Simulation summary

Crystal; Space group; Case; observed; Functional; Remark; Result
Nb2RuMo4; R3m; -; -; r2SCAN; -; electronic density of states near the Fermi level (within about 0.2 eV) 0.690 states/eV per atom
Sc2In2AlN5; R-3m; -; -; PET-OMAD-S (machine-learned potential); -; "elastic stiffness constant C44 97.61 GPa; isotropic Poisson ratio (VRH) 0.258; speed of sound (longitudinal, polycrystalline) 7.455 km s⁻¹; vt (polycrystal) 4.260 km s⁻¹; elastic Debye temperature θD 630.9 K"
ordered Ge0.75Sn0.25Te; I-42m; keeping the Cd3SnTe4 lattice; -; PET-OMat-S (machine-learned potential); without LO-TO splitting; highest-frequency Γ mode without LO–TO splitting 131 cm-1
L10 MnPd; P4/mmm; -1.5% uniaxial strain along [110]; -; LDA; -; total magnetic moment per atom 0.00 Bohr magnetons per atom
Sr2ZnIn3; Cm; -; -; r2SCAN; -; ΔHf -0.53 eV/atom
LuBi2O4Cl; P4/mmm; keeping the SmBi2O4Cl lattice; -; r2SCAN; without LO-TO splitting; highest-frequency Γ mode without LO–TO splitting 541 cm-1
CuSiP2; I-42d; -; -; PBEsol; -; ΔHf -0.14 eV/atom
L12 Ni3Fe; Pm-3m; -; ordered moment 2.97 μB (for Fe, neutron diffraction); HSE06; -; "electronic density of states near the Fermi level (within about 0.2 eV) 0.176 states/eV per atom; spin polarization around the Fermi energy 49.96 %; highest spin moment of any atom 3.569 μB"